Crystal, Symmetry, Case, Functional, Remark, Result, experimental value
fluorite-type CaF2, -, "interstitial germanium (Ge_i) diffusion, net charge 0", HSE06, -, energy barrier for three-dimensional migration 0.89 eV, -
wurtzite GaN, -, complex of a carbon dopant on a nitrogen site and a missing gallium atom (CN–VGa), HSE06, C_N–v_Ga(0) can rearrange into a lower defect; C_N–v_Ga can rearrange into a lower defect, "E_bind ((C_N-v_Ga)⁰ from C_N⁰ + v_Ga⁰, positive means attraction) 2.85 eV", -
zinc-blende GaAs, -, complex of a boron dopant on a gallium site and a selenium dopant on an arsenic site (BGa–SeAs), HSE06, -, total spin moment for q = +1 0 μ_B, -
γ-BaP2O6, -, "(10-1) facet, terminated by 2 O over O, from the bulk band edges", r2SCAN, -, ionization potential (IP) 7.68 eV, -
wurtzite AlN, P63mc, complex of a gallium dopant on an aluminum site and a silicon dopant on an aluminum site (GaAl–SiAl), PBE0, -, E(1+/1−) - E_VBM 5.80 eV, -
Si-I, -, complex of carbon on a lattice site and lithium in an interstitial position (C_Si–Li_i), HSE06, -, "E_bind ((C_Si-Li_i)¹⁺ from C_Si⁰ + Li_i¹⁺, positive means attraction) -0.19 eV", -
ZrP2S8, P-4n2, "(101) facet, terminated by half a plane of S over S, from the bulk band edges", HSE06, -, conduction band minimum below the vacuum level 4.23 eV, -
ordered AlSb0.5As0.5, P-4m2, arsenic on the aluminum site (AsAl), r2SCAN+rVV10 with HSE06 band edges, -, zero-phonon line for electron capture in charge state +1 0.70 eV; lattice relaxation energy for electron capture by the +1 charge state 0.18 eV; avg. phonon energy (e⁻ capture at q = +1) 27 meV; Huang–Rhys factor (lower bound) for electron capture in the +1 charge state 6.6; classical barrier for nonradiative electron capture in the +1 charge state 0.39 eV; luminescence band maximum for radiative capture of an electron by the defect with charge +1 0.52 eV, -
HgS0.881Te0.119, P3221, random alloy, HSE06, -, calculated band gap with SOC 1.89 eV, -
Y4TaN5, I4, "(101) surface, ending in half a plane of N over Y", r2SCAN, -, mean specific surface energy 1.70 J/m²; mean direction-averaged surface stress (tensile positive) 0.9 N/m, -
Ge2SiAs3, C2/m, "sulfur dopant on an arsenic site (SAs), 4i site at (0.34, 0, 0.33)", HSE06, -, E(1+/0) - E_VBM 1.06 eV; E_CBM - E(1+/0) 0.04 eV, -
CaFe2As2, I4/mmm, "(103) surface, ending in Fe over As", r2SCAN, -, workfunction 3.99 eV, "CaFe2As2 (122-type iron arsenide, I4/mmm): work function = 2.7 eV ((001) face, photoemission spectroscopy)"
Ta3B4, Immm, "neutral missing tantalum atom (VTa), Wyckoff 2a, (x, y, z) = (0, 0, 0), Ta-rich chemical potentials", r2SCAN, -, formation energy 2.36 eV, -
RhScMgO4, Imma, "(101) facet, terminated by half a plane of Sc over Mg, from the bulk band edges", r2SCAN, -, conduction band minimum below the vacuum level 1.83 eV, -
BeZnSe2, I-42d, "lithium dopant on a beryllium site (LiBe), growth conditions giving the lowest defect formation energy", r2SCAN with HSE06 band edges, further charges may be stable, "formation energy (charge 0, Fermi level at VBM) 1.31 eV; formation energy (charge -1, Fermi level at VBM) 1.54 eV", -
3R-CrCuO2, -, "(01-12) facet, terminated by O over CuCr", r2SCAN+U, -, occupied surface-state level above the bulk VBM 0.38 eV; energy of the lowest unoccupied surface state below the CBM 0.28 eV; isotropic surface stress f (tensile positive) 0.6 N/m, -
PdPtTe, C2/m, -, r2SCAN+rVV10, -, DOS at the Fermi level (SOC included) 0.44 per eV per atom, -
Nb12O29, C2/m, "(20-1) facet, terminated by O (out of NbO) over Nb (out of NbO2), 2 O (out of NbO2), Nb (out of NbO) and 2 O", r2SCAN, -, isotropic surface stress f (tensile positive) 3.6 N/m, -
alpha-GeSe, Pnma, "(201) surface, ending in Se over Se and 2 Ge, from the bulk band edges", r2SCAN+rVV10, -, ionization potential (IP) 5.29 eV, "GeSe (orthorhombic layered, Pnma): ionisation energy = 5.48 eV (XPS)"
4H-SiC, P63mc, As on Si's site next to Sc on Si's site, r2SCAN, -, lowest energy found relative to the nearest-neighbour configuration for defects 4.36 Å apart in charge state 0 0.06 eV, -
SrPO3F, P21/c, "(001) facet, terminated by O over OF", r2SCAN, -, occupied surface-state level above the bulk VBM 0.46 eV; energy of the lowest unoccupied surface state below the CBM 0.10 eV; isotropic surface stress f (tensile positive) 0.6 N/m, -
Ba4SrSn5O15, R-3m, "O vacancy, site 9e at 0.5 0 0", r2SCAN with HSE06 band edges, "further charges may be stable; The perfect crystal gains by a distortion that a defect or a carrier set off in another calculation, so it is probably unstable at 0 K, and these numbers are for the undistorted form", E(2+/1+) - E_VBM 2.48 eV; E_CBM - E(2+/1+) 0.14 eV; E(1+/0) - E_VBM 2.59 eV; E_CBM - E(1+/0) 0.03 eV, -
Sc3Sb2Te, Immm, "(001) facet, terminated by half a plane of ScTe over Sb", r2SCAN+rVV10, -, isotropic surface stress f (tensile positive) 0.8 N/m, -
Heusler Co2TiAl, Fm-3m, "(110) surface, ending in Co2TiAl over Co2TiAl", r2SCAN, -, site-projected magnetic moment of the outermost Co atoms 1.27 μ_B, -